Calculated properties

tetragonal WO2Cl (P4/mmm); DFT (r2SCAN); calculated band gap 0.0 eV
ZrPtSe3Te, nanosheet, under an in-plane biaxial strain of -1%; CHGNet 0.3.0 (machine-learned potential); ΔE vs. the undeformed cell 0.494 meV/atom; average in-plane stress (tensile positive) -0.177 N/m
hexagonal HfMoN2 (P-6m2); revPBE (remark: doubtful); average Fermi velocity 2.734 10⁵ m/s
rhombohedral Au3PS3 (R3c); AM05; calculated Eg (direct) 1.842 eV
orthorhombic LaPt2GeSn (Pmm2), +3% uniaxial deformation along [001]; PET-OMat-S (machine-learned potential); atomic volume 22 A^3/atom
tetragonal BaSr2Ti3O9 (P4/mmm), (001) biaxial strain, ε∥ = +1.6%, ε⊥ = 0; DFT (r2SCAN); ΔE vs. the undeformed cell 7.695 meV/atom; direction-averaged in-plane stress σip (positive for tension) 6.494 GPa
monoclinic ordered Mg0.25Zn0.75O (Cm); DFT (PBEsol); atomic volume 12 A^3/atom
hexagonal RhCo3 (P-6m2); rSCAN (remark: doubtful: it includes the strain energy of another functional's geometry); formation energy 0.0 eV per atom
Cu2In2S3Se (C2), -0.5% uniaxial strain along [010]; DFT (PBEsol); atomic volume 22 A^3/atom
rhombohedral TiIrO3 (R3); PET-OMat-S (machine-learned potential); C11 210.3 GPa; C12 198.8 GPa; C13 215.1 GPa; C33 280.7 GPa; C44 2.38 GPa
MnFePtNi (Pmmm), -3% uniaxial strain along [100]; TPSS; density of states N(E) averaged over approximately EF ± 0.2 eV 0.986 states/eV per atom; spin polarization near the Fermi level -54.78 %; maximum local spin moment 3.428 μ_B
phosgenite-type Pb2CO3Br2, under 2.5 GPa; DFT (r2SCAN); atomic volume 19 A^3/atom [experiment: Pb2CO3Br2 (P4/mbm) at ambient pressure: volume = 19.67 Å³/atom (diffraction)]